We ran DFT (PBEsol) on rhombohedral Mg2ScNi9 in R-3m (+1% biaxial strain in the (0001) plane) and found that its total magnetic moment per atom is 0.13 μB/atom. We ran hybrid DFT (HSE06) on ScFeC2 in Amm2 (remark: doubtful) and found that its mean atomic volume is 10.6 Å³/atom. We ran SOGGA on YMnFeSi2 in F222 and found that its total magnetic moment per atom is 0.51 μB/atom. We ran MACE-MPA-0 (machine-learned potential) on MgGeAl2In2Se8 in Cm and found that its minimum optical phonon frequency ω_min at the Γ point (imaginary modes negative) is 25.89 1/cm. We ran hybrid DFT (HSE06) on Pb2O3 in R-3 and found that its calculated E_gap is 2.11 eV. We ran SCAN+rVV10 on antiperovskite Ba3SnO in Pm-3m (+1.5% biaxial strain in the (001) plane) and found that its strain-induced change in total energy is 3.938 meV per atom and its mean in-plane stress (negative in compression) is 1.342 GPa. When orthorhombic La2Li2HfZrPt4 in C222 is calculated with r2SCAN+SOC, the mean atomic volume is 20.9 Å³/atom. We ran rVV10 on triclinic C12H10CuN12 in P-1 (+1.5% biaxial strain in the (001) plane, other dimensions held) and found that its maximum site-projected spin moment is 0.615 μB, its strain-induced change in total energy is 0.511 meV per atom and its mean in-plane stress (negative in compression) is 0.474 GPa. When tetragonal Pt2CuGa in P4/mmm is calculated with PET-OMat-S (machine-learned potential), the mean atomic volume is 14.4 Å³/atom. When rhombohedral Na8SF6 in R-3 is calculated with DFT (r2SCAN), the average electron effective mass is 0.51 m0. When W in Fm-3m is calculated with DFT (r2SCAN), the mean atomic volume is 16.3 Å³/atom. Experiment gives W (Im-3m) a volume of 15.85 Å³/atom (diffraction). When orthorhombic Ca2Ga2O5 in Ima2 is calculated with DFT (r2SCAN), the unit-cell edge length a is 14.62 Å, the cell length b is 5.589 Å, the c is 5.365 Å, the calculated density is 4.539 g cm⁻³, the ⟨d_NN⟩ is 1.979 Å and the shortest Ga–neighbor distance in the first coordination shell is 1.825 Å. We ran DFT (PBEsol) on FeCo5Li2 in I4/mmm (on the lattice of FeCo5Zn2) and found that its total magnetic moment per atom is 1.25 μB/atom. When monoclinic Y6As2Sb3Bi in C2/m (-0.5% biaxial strain in the (001) plane) is calculated with PET-OMAD-S (machine-learned potential), the strain-induced change in total energy is 0.456 meV per atom and the mean in-plane stress (negative in compression) is -0.548 GPa. When cubic MnNiZn6 in Fm-3m is calculated with DFT (PBEsol) (remark: not the ground state), the density of states within about 0.2 eV of the Fermi energy is 0.491 states/eV per atom, the degree of spin polarisation around E_F is -14.70 % and the maximum site-projected spin moment is 2.258 μB. When monoclinic Ba3Cu6SiGe2 in C2/m (+2.25% biaxial strain in the (001) plane) is calculated with SevenNet-0 (machine-learned potential), the strain-induced change in total energy is 8.005 meV per atom and the mean in-plane stress (negative in compression) is 2.492 GPa. We ran DFT (r2SCAN) on orthorhombic MnPb4 in Fmmm (+2% biaxial strain in the (001) plane, other dimensions held) (remark: not the ground state) and found that its total magnetic moment per atom is 0.00 μB/atom. We ran DFT (PBEsol) on tetragonal Ti2MnAu9 in P4/mmm and found that its ΔE_f is -0.09 eV atom⁻¹. When trigonal PdPtNiTe6 in P312 is calculated with BLYP, the density of states within about 0.2 eV of the Fermi energy is 0.458 states/eV per atom. We ran DFT (r2SCAN) on tetragonal Fe7Co9 in I4/mmm and found that its calculated E_gap is 0.00 eV. When tetragonal Sr2HfTiO6 in I4/m is calculated with hybrid DFT (HSE06), the average electron effective mass is 0.70 m0. When tetragonal Fe6ZnGe in P4/mmm is calculated with DFT (PBEsol), the density of states within about 0.2 eV of the Fermi energy is 0.552 states/eV per atom, the degree of spin polarisation around E_F is -6.19 % and the maximum site-projected spin moment is 2.400 μB. We ran DFT (PBEsol) on orthorhombic BaBi2 in Cmcm and found that its minimum optical phonon frequency ω_min at the Γ point (imaginary modes negative) is -50.64 1/cm. When C22H18O2 in P-1 (at 2 GPa) is calculated with rVV10, the volumetric strain is -10.02 %. When orthorhombic CoPd2 in Cmcm is calculated with hybrid DFT (HSE06), the density of states within about 0.2 eV of the Fermi energy is 0.264 states/eV per atom, the degree of spin polarisation around E_F is -38.78 % and the maximum site-projected spin moment is 2.571 μB. We ran LAK on AlBiSe in Pnma and found that its strong-absorption onset (α = 10 μm⁻¹) is 2.215 eV, its reflectivity at 589 nm is 32.92 %, its refractive index at 193 nm is 1.398 and its optical extinction coefficient at a wavelength of 193 nm is 1.897. We ran DFT (r2SCAN) on tetragonal Sc2RuAu in P4_2/mmc (remark: doubtful) and found that its ΔE relative to the Fm-3m configuration is -45.09 meV per atom. We ran DFT (PBEsol) on orthorhombic CZGS in Ama2 (-0.75% biaxial strain in the (100) plane) and found that its mean atomic volume is 18.4 Å³/atom. We ran DFT (LDA) on NbMo3 in P21/m and found that its calculated E_gap is 0.00 eV. When rhombohedral PbB2SnO6 in R-3 is calculated with DFT (r2SCAN) (remark: doubtful: two programs disagree under PBEsol), the reciprocal of the direction-averaged inverse hole effective mass is 1.897 m0. We ran optB88-vdW on trigonal zinc(II) sulfide in P3m1 (at 2 GPa) and found that its calculated E_gap is 2.07 eV. In the lab, ZnS (sphalerite, F-43m) at ambient pressure shows a band gap of 3.6 eV (at Γ). When orthorhombic La2YBiO4Te2 in Amm2 is calculated with Hartree-Fock, the calculated E_g^dir is 7.420 eV.